DFT results

monoclinic NbPt3S6Se2 [P2/m, #10] by GFN1-xTB (tight binding) -> V/N 17.1 Å³ per atom
trigonal ordered Sn1.5Ge0.5C [P3m1, #156], -3.6% equibiaxial strain in (0001), other strain components zero by PBEsol (remark: doubtful) -> E_strained − E_unstrained 34.56 meV/atom
monoclinic MgHgCd3S5 [Cm, #8], fixed MgHgZn3S5 cell by PBEsol -> mean nearest-neighbour distance 2.379 angstrom, mean distance between the cadmium site and the 4 closest atoms 2.404 angstrom
hexagonal AuInTe2 [P-6m2, #187] by PBE+D3(BJ) -> enthalpy of formation 0.11 eV atom⁻¹
tetragonal Pb4C3Ge [P-4m2, #115] by PBE -> V/N 22.5 Å³ per atom
Cu2ReBr6, two-dimensional structure by LDA -> ionization potential (IP) 5.77 eV
monoclinic ordered Zr0.25Ti0.75O2 [P2, #3], pressure: 15 GPa by AM05 -> V/N 9.5 Å³ per atom
LaLuF6 [P2/m] by PBE (remark: doubtful) -> harmonic mean of the directional hole effective masses 6.115 mₑ
tetragonal HfO2 (hafnia) [P4_2/nmc, #137], pressure: 9 GPa by PET-OMat-S+D3(BJ) (machine-learned potential) -> V/N 10.6 Å³ per atom [measured: HfO2 (P21/c) at ambient pressure: volume 11.53 Å³/atom (diffraction)]
tetragonal ordered Zr0.5Hf0.5N [P4/mmm, #123], fixed ZrTiN2 cell by PBE -> B0 357 GPa
tetragonal CdScGaC2 [P-4m2, #115] by PBE -> calculated band gap 0.00 eV
GeCrTe3, sheet, +3.2% biaxial strain in its plane by PBEsol -> mean nearest-neighbour distance 2.611 angstrom, thickness d from the bottommost to the topmost atom 3.280 angstrom, min. Cr–1NN distance 2.757 angstrom, longest Cr–neighbour distance in the first coordination sphere 2.757 angstrom
rhombohedral ZrW3TiC5 [R3m, #160] by PBEsol -> lattice constant a 3.112 angstrom, length of lattice vector c 37.97 angstrom, mass per unit volume 11.74 g/cm³, mean nearest-neighbour distance 2.176 angstrom, min. W–1NN distance 2.160 angstrom, longest W–neighbour distance in the first coordination sphere 2.195 angstrom
hexagonal MgSnSeTe [P-6m2, #187], pressure: 0.5 GPa by r2SCAN+rVV10 -> lattice constant a 4.460 angstrom, length of lattice vector c 16.16 angstrom, mass per unit volume 4.170 g/cm³, mean nearest-neighbour distance 2.711 angstrom, min. Mg–1NN distance 2.661 angstrom, longest Mg–neighbour distance in the first coordination sphere 2.696 angstrom
Mo3TlTe3 [P63/m], +1.5% uniaxial strain along [11-20] by PBEsol -> V/N 25.1 Å³ per atom [measured: unstrained Mo3TlTe3 (P63/m): volume 25.20 Å³/atom (diffraction)]
tetragonal MnFe2Ni [P4/mmm, #123], -1% [001] uniaxial strain by LDA (remark: doubtful) -> strain averaged over the two transverse directions 0.326 %
MoSnSe4, two-dimensional structure, fixed VSnSe4 cell by HSE06 (remark: doubtful: this k-mesh is coarse for a metal) -> E_vac − EF 5.31 eV
L12 Ni3Pd by WC -> calculated band gap 0.00 eV
rhombohedral Mg2CdZn2O5 [R3m, #160] by SevenNet-0+D3(BJ) (machine-learned potential) -> B0 119 GPa
cubic AuAg [Fd-3m, #227] by EAM (force field) -> energy relative to the ordered R-3m structure 1.109 meV/atom
orthorhombic TiGeSi [Fdd2, #43] by PBE -> V/N 15.2 Å³ per atom
tetragonal InAlPSb [P-4m2, #115] by PBEsol+D3 (remark: doubtful: it includes the strain energy of another functional's geometry) -> enthalpy of formation -0.17 eV atom⁻¹
tetragonal Ta4MnP [P4/mcc, #124] by PBE -> V/N 16.0 Å³ per atom
A15 Ti3Au, (001) in-plane biaxial strain of +0.8% by r²SCAN -> lowest ω_opt(Γ) (< 0 if imaginary) 103.3 1/cm
MoCu5 [R-3c], +1.5% biaxial strain in the (0001) plane by LDA -> V/N 12.0 Å³ per atom
monoclinic RuNi3Ge3Si [Pm, #6], (001) in-plane biaxial strain of -2.4% by PBEsol -> V/N 12.9 Å³ per atom
monoclinic Fe3Co3PtNi5 [Pm, #6], +1.2% [001] uniaxial strain by PET-OMat-S (machine-learned potential) -> E_strained − E_unstrained 0.860 meV/atom, uniaxial tensile stress (negative in compression) 2.006 GPa
tetragonal Na3Cl2Br [I4/mmm, #139], (110) in-plane biaxial strain of +1% by PBEsol -> (110) out-of-plane strain -0.418 %
face-centered cubic cobalt by PBEsol -> total magnetic moment per atom 1.66 μB per atom [measured: saturation moment per atom 1.75 μB (fcc, 0 K)]
trigonal YScAlN3 [P3m1, #156] by PBEsol -> Hill shear modulus 122.8 GPa, isotropic Young's modulus in the Voigt–Reuss–Hill (VRH) scheme 306.6 GPa, single-crystal elastic constant C11 371.9 GPa, single-crystal elastic constant C12 131.2 GPa, single-crystal elastic constant C13 97.88 GPa
chalcopyrite silver aluminium selenide, fixed AgGaSe2 cell by PBE -> electron band mass 0.12 mₑ
monoclinic NbAsP [Cm, #8], pressure: 4 GPa by PBEsol (remark: doubtful: the average over energy may be far from the value at the Fermi level itself, and can even change the other way) -> DOS near EF (about ±0.4 eV) 0.150 states/eV per atom